Within PBEsol, BaGaSnH in P3m1 is found to have an elastic stiffness constant C33 of 49.20 GPa, an elastic stiffness constant C44 of 35.16 GPa, a Voigt-Reuss-Hill Poisson ratio ν_VRH of 0.194, a longitudinal acoustic velocity (polycrystalline average) of 3.819 km/s, an aggregate shear-wave velocity VS of 2.354 km/s and a θD from the mean sound velocity of 271.4 K.
D022 TaAl3 in I4/mmm was studied in r2SCAN, where its elastic stiffness constant C33 equals 301.9 GPa, its elastic stiffness constant C44 equals 117.2 GPa, its ħω_p (directional average) equals 1.903 eV, its Drude ħω_p (ab-plane component) equals 1.874 eV, its free-carrier plasma energy in the c direction equals 1.961 eV and its orientation-averaged ρλ product equals 56.27 10⁻¹⁶ Ω m².
Within PBEsol, AlB2-type HfB2 in P6/mmm is found to have an elastic stiffness constant C33 of 478.1 GPa, an elastic stiffness constant C44 of 279.9 GPa, a Voigt-Reuss-Hill Poisson ratio ν_VRH of 0.134, a longitudinal acoustic velocity (polycrystalline average) of 7.316 km/s, an aggregate shear-wave velocity VS of 4.756 km/s and a θD from the mean sound velocity of 727.3 K. Measurements on it find a Poisson's ratio of 0.12 (298 K) and a Debye temperature of 550 K.
LaAg3B2 in P6/mmm was studied in PBEsol, where its elastic stiffness constant C33 equals 173.1 GPa, its elastic stiffness constant C44 equals 76.86 GPa, its ħω_p (directional average) equals 5.486 eV, its Drude ħω_p (ab-plane component) equals 5.081 eV, its free-carrier plasma energy in the c direction equals 6.217 eV and its orientation-averaged ρλ product equals 10.61 10⁻¹⁶ Ω m².
Within PBEsol, collapsed tetragonal CaFe2As2 is found to have an elastic stiffness constant C33 of 128.0 GPa, an elastic stiffness constant C44 of 63.77 GPa, a Voigt-Reuss-Hill Poisson ratio ν_VRH of 0.235, a longitudinal acoustic velocity (polycrystalline average) of 5.531 km/s, an aggregate shear-wave velocity VS of 3.254 km/s and a θD from the mean sound velocity of 427.9 K. As measured, it has a Debye temperature of 267 K (single crystal, calorimetric, relaxation calorimetry).
Zr4Al2CN in P-3m1 was studied in PBEsol, where its elastic stiffness constant C33 equals 234.8 GPa, its elastic stiffness constant C44 equals 106.5 GPa, its Voigt-Reuss-Hill Poisson ratio ν_VRH equals 0.220, its longitudinal acoustic velocity (polycrystalline average) equals 6.915 km/s, its aggregate shear-wave velocity VS equals 4.141 km/s and its θD from the mean sound velocity equals 535.5 K.
CdMgS2 in R3m was studied in PBEsol, where its elastic stiffness constant C33 equals 93.52 GPa, its elastic stiffness constant C44 equals 15.01 GPa, its Voigt-Reuss-Hill Poisson ratio ν_VRH equals 0.368, its longitudinal acoustic velocity (polycrystalline average) equals 4.852 km/s, its aggregate shear-wave velocity VS equals 2.214 km/s and its θD from the mean sound velocity equals 259.4 K.
Al3AsSb2 in I-4m2 was studied in PBEsol, where its elastic stiffness constant C33 equals 87.26 GPa, its elastic stiffness constant C44 equals 40.26 GPa, its Voigt-Reuss-Hill Poisson ratio ν_VRH equals 0.272, its calculated Vickers hardness (empirical relation) equals 4.791 GPa, its longitudinal acoustic velocity (polycrystalline average) equals 4.965 km/s and its aggregate shear-wave velocity VS equals 2.781 km/s.
Within PBEsol, Al3BN2P2 in P-4m2 (+0.8% [001] uniaxial strain) is found to have an elastic stiffness constant C33 of 216.3 GPa, an elastic stiffness constant C44 of 121.1 GPa, a strain energy of 0.344 meV atom⁻¹, a σ (uniaxial, tension positive) of 1.111 GPa, a Voigt-Reuss-Hill Poisson ratio ν_VRH of 0.243 and a longitudinal acoustic velocity (polycrystalline average) of 9.682 km/s.
Within PBEsol, alpha-GeTe is found to have an elastic stiffness constant C33 of 56.85 GPa, an elastic stiffness constant C44 of 41.54 GPa, a Voigt-Reuss-Hill Poisson ratio ν_VRH of 0.198, a longitudinal acoustic velocity (polycrystalline average) of 3.740 km/s, an aggregate shear-wave velocity VS of 2.296 km/s and a θD from the mean sound velocity of 254.2 K. As measured, GeTe (R3m) has a Poisson's ratio of 0.27 (resonant ultrasound spectroscopy at room temperature), a longitudinal speed of sound of 3.3 km/s (polycrystal, resonant ultrasound spectroscopy), a transverse speed of sound of 1.8 km/s (polycrystal, resonant ultrasound spectroscopy) and a Debye temperature of 215.3 K (rhombohedral, ceramic, 300 K, from elastic constants, derived from ultrasonic sound velocities).
AlB2-type VB2 in P6/mmm was studied in PBEsol, where its elastic stiffness constant C33 equals 513.7 GPa, its elastic stiffness constant C44 equals 241.7 GPa, its frequency of the highest optical mode at Γ in the computed cell equals 941.3 cm⁻¹, its Voigt-Reuss-Hill Poisson ratio ν_VRH equals 0.167, its longitudinal acoustic velocity (polycrystalline average) equals 11.06 km/s and its aggregate shear-wave velocity VS equals 6.994 km/s.
Within PBEsol, BeZnS2 in P3m1 ((0001) biaxial strain, ε = +1.5%) is found to have an elastic stiffness constant C33 of 182.1 GPa, an elastic stiffness constant C44 of 38.00 GPa, a strain energy of 3.666 meV atom⁻¹, a half-trace of the in-plane stress tensor (compression negative) of 2.557 GPa, a Voigt-Reuss-Hill Poisson ratio ν_VRH of 0.268 and a longitudinal acoustic velocity (polycrystalline average) of 6.356 km/s.
Within PBEsol, HfCo2Si2 in I4/mmm is found to have an elastic stiffness constant C33 of 356.6 GPa, an elastic stiffness constant C44 of 120.5 GPa, a Voigt-Reuss-Hill Poisson ratio ν_VRH of 0.267, a longitudinal acoustic velocity (polycrystalline average) of 6.308 km/s, an aggregate shear-wave velocity VS of 3.559 km/s and a θD from the mean sound velocity of 501.8 K.
matlockite-type BaFI in P4/nmm was studied in PBEsol, where its elastic stiffness constant C33 equals 34.86 GPa, its elastic stiffness constant C44 equals 21.39 GPa, its Voigt-Reuss-Hill Poisson ratio ν_VRH equals 0.284, its longitudinal acoustic velocity (polycrystalline average) equals 3.170 km/s, its aggregate shear-wave velocity VS equals 1.742 km/s and its θD from the mean sound velocity equals 190.3 K. In experiments on BaFI (P4/nmm), the C33 is 31.9 GPa (sound velocities) and the C44 is 19.2 GPa (sound velocities).
Na2HgO2 in I4/mmm was studied in PBEsol, where its elastic stiffness constant C33 equals 173.1 GPa, its elastic stiffness constant C44 equals 11.94 GPa, its Voigt-Reuss-Hill Poisson ratio ν_VRH equals 0.293, its longitudinal acoustic velocity (polycrystalline average) equals 3.599 km/s, its aggregate shear-wave velocity VS equals 1.948 km/s and its θD from the mean sound velocity equals 259.9 K.
Within PBEsol, NaSnAs in P63mc is found to have an elastic stiffness constant C33 of 36.19 GPa, an elastic stiffness constant C44 of 12.91 GPa, a Voigt-Reuss-Hill Poisson ratio ν_VRH of 0.251, a longitudinal acoustic velocity (polycrystalline average) of 3.446 km/s, an aggregate shear-wave velocity VS of 1.987 km/s and a θD from the mean sound velocity of 218.9 K.